{"formula": "PdSn4", "sg": "Ccce", "case": "(001) surface, 6.5 Å film", "xc": "DFT-LDA", "remark": "doubtful", "electronic density of states near the Fermi level (within about 0.2 eV) [states/eV per atom]": 0.504}
{"formula": "rhombohedral Bi2Se3", "sg": "R-3m", "case": "atomically thin sheet, N = 3 layers", "xc": "DFT-LDA", "effective mass of electrons [m0]": 0.09}
{"formula": "ordered In0.5Ga0.5S0.5Se0.5", "sg": "P3m1", "case": "atomically thin sheet, layer count 1", "xc": "PBE+D3(BJ)", "ionization potential [eV]": 5.9}
{"formula": "CoNiSi4", "sg": "R-3m", "xc": "GGA-PBEsol", "E_form [eV atom⁻¹]": -0.6}
{"formula": "Ge-IV", "xc": "revPBE", "mean atomic volume [Å^3/atom]": 23, "experiment": "Ge (Fd-3m): volume = 22.64 Å³/atom (298 K, diffraction)"}
{"formula": "Ag4BrClI2", "sg": "I4mm", "xc": "PBE+D3(BJ)", "effective mass of electrons [m0]": 0.21}
{"formula": "GaAlN2", "sg": "R-3m", "xc": "GGA-PBE", "mean atomic volume [Å^3/atom]": 9}
{"formula": "NbTiC", "sg": "P3m1", "xc": "PET-MAD-S 1.6 (machine-learned potential)", "remark": "doubtful: the cell is unstable against strain in DFT", "compression modulus [GPa]": 166}
{"formula": "ordered Sn2SbBr0.75Cl0.25", "sg": "R-3m", "xc": "MACE-MPA-0 (machine-learned potential)", "elastic tensor component C44 [GPa]": 10.88, "Γ-point frequency of the computational cell's topmost phonon branch [cm⁻¹]": 106.5, "alloy formation enthalpy from the R-3m parent compounds Sn2SbCl and Sn2SbBr [meV/atom]": 0.932}
{"formula": "Ti4Hf2C3N3", "sg": "Cm", "case": "Fe(Ti) center (site 1 of 4), doped with 25% iron", "xc": "r²SCAN", "unit-cell parameter a [Å]": 15.82, "lattice parameter b [Å]": 3.106, "cell parameter along the c axis [Å]": 5.362, "mean dopant–neighbour distance over the 6 closest atoms [Å]": 2.151, "change in cell volume per atom [%]": -2.393}
{"formula": "ZrTiS2Se2", "sg": "P3m1", "xc": "DFT-LDA", "calculated occupied-unoccupied gap [eV]": 0.000}
{"formula": "Mg2SrAs2", "sg": "P-3m1", "case": "Sb(Mg) center, -3% biaxial strain in the (0001) plane (indexed on the ordered cell), 1 in 12", "xc": "GGA-PBE", "remark": "doubtful: the moment doesn't fit the electron count, so bands are partly filled on this k-mesh", "net magnetic moment of the simulation cell (spin only) [μ_B]": 0.556, "largest local spin magnetic moment μ_spin [μ_B]": 0.059}
{"formula": "argutite (GeO2)", "case": "P(O) center, 1 of 16 replaced", "xc": "SevenNet-0 (machine-learned potential)", "substitution energy [eV]": 6.1}
{"formula": "VGaC2", "sg": "P63mc", "case": "(11-20) facet, thickness t = 6.6 Å", "xc": "GGA-PBEsol", "specific surface energy [J/m2]": 2.0}
{"formula": "ZnTe", "sg": "F-43m", "case": "(110) facet, thickness t = 17.2 Å", "xc": "GGA-PBE", "electron affinity χ [eV]": 3.4, "experiment": "ZnTe (F-43m): electron affinity = 3.5 eV (approximate value)"}
{"formula": "ScGa2AlN4", "sg": "P3m1", "case": "Zr substituting for Sc, 1 in 4", "xc": "HSE", "calculated largest spacing between adjacent energy levels near the Fermi level [eV]": 3.090, "calculated occupied-unoccupied gap [eV]": 0.000}
{"formula": "HfTiCN", "sg": "R3m", "case": "(11-20) facet, thickness t = 4.7 Å", "xc": "PET-OMAD-S (machine-learned potential)", "specific surface energy [J/m2]": 3.5}
{"formula": "Ti5Se4", "sg": "I4/m", "xc": "GGA-PBEsol", "electronic density of states near the Fermi level (within about 0.4 eV) [states/eV per atom]": 0.745}
{"formula": "Ge5Si2C", "sg": "P3m1", "xc": "DFT-LDA", "remark": "doubtful", "electronic density of states near the Fermi level (within about 0.2 eV) [states/eV per atom]": 0.104}
{"formula": "ScS", "sg": "R-3m", "case": "Ti substituting for Sc, under +3% of biaxial strain in the (111) plane, 6.25% Ti", "xc": "GGA-PBE", "unit-cell parameter a [Å]": 3.803, "cell parameter along the c axis [Å]": 8.704, "mean dopant–neighbour distance over the 6 closest atoms [Å]": 2.600, "change in cell volume per atom [%]": -0.542}
{"formula": "Fe", "sg": "Fm-3m", "xc": "GGA-PBEsol", "remark": "doubtful", "electronic density of states near the Fermi level (within about 0.4 eV) [states/eV per atom]": 1.622, "Hill-averaged shear modulus GH [GPa]": 196.5, "VRH-averaged elastic modulus E [GPa]": 489.3, "elastic tensor component C11 [GPa]": 478.4, "elastic tensor component C12 [GPa]": 240.9, "elastic tensor component C44 [GPa]": 275.3, "experiment": "Fe (bcc, Im-3m): shear modulus = 83 GPa; Fe (ferrite (bcc), Im-3m): Young's modulus = 211 GPa (293 K, dynamic technique)"}
{"formula": "half-Heusler TiPtGe", "sg": "F-43m", "case": "(110) surface, 4.2 Å film", "xc": "HSE", "remark": "doubtful: the step to a band edge, which was taken from another method's bands, may not hold here", "electron affinity χ [eV]": 3.8}
{"formula": "3R-WS2", "case": "atomically thin sheet, N = 3 layers", "xc": "PBE+D3(BJ)", "calculated minimum direct energy gap [eV]": 1.767, "experiment": "bulk WS2 (3R, R3m): smallest direct gap = 2.06 eV (77 K, A exciton transition energy, exciton binding not added)"}
{"formula": "HfZrS2Te2", "sg": "Pm", "case": "sheet, 1 layer", "xc": "PET-MAD-S 1.6 (machine-learned potential)", "remark": "doubtful: it includes the strain energy of another functional's geometry", "E_form [eV atom⁻¹]": -1.4}
{"formula": "AlGa2P3", "sg": "I-4m2", "case": "(100) facet, thickness t = 3.9 Å", "xc": "GGA-PBEsol", "mean nearest-neighbour distance [Å]": 2.285, "film thickness measured between the outermost atomic centers [Å]": 3.409, "minimum interatomic distance [Å]": 2.277}
{"formula": "Hg2CdS3", "sg": "P3m1", "case": "(11-20) facet, thickness t = 6.2 Å", "xc": "DFT-LDA", "ionization potential [eV]": 5.7}
{"formula": "ordered PdSn0.5Ge0.5", "sg": "Pmn21", "case": "(100) facet, thickness t = 5.3 Å", "xc": "DFT-LDA", "mean nearest-neighbour distance [Å]": 2.493, "film thickness measured between the outermost atomic centers [Å]": 3.590, "minimum interatomic distance [Å]": 2.429}
{"formula": "Ta2HfSi6", "sg": "C222", "case": "(001) facet, thickness t = 6.6 Å", "xc": "r²SCAN", "mean nearest-neighbour distance [Å]": 2.567, "film thickness measured between the outermost atomic centers [Å]": 4.543, "minimum interatomic distance [Å]": 2.536}
{"formula": "Sn3TiSi4S16", "sg": "I-4m2", "xc": "DFT-LDA", "orientationally averaged effective hole mass (harmonic average) [m0]": 1.052}
{"formula": "In2Sc2YN5", "sg": "R3m", "case": "Ti(Y) center, 1 of 4 replaced", "xc": "GGA-PBE", "substitution energy [eV]": 0.7}
{"formula": "Sn2GeS2Se4", "case": "Vac(S)⁰ center (next to 2 Ge and 1 Sn) in a sheet, 27-site supercell", "xc": "DFT-LDA", "remark": "doubtful", "electron affinity χ [eV]": 5.3}
{"formula": "rhombohedral AlBiO3", "case": "Vac(Al)⁰ center, supercell size: 40 atoms, reference: pure elements", "xc": "r²SCAN+D4", "remark": "doubtful: it includes the strain energy of another functional's geometry", "E_f [eV]": 11.3}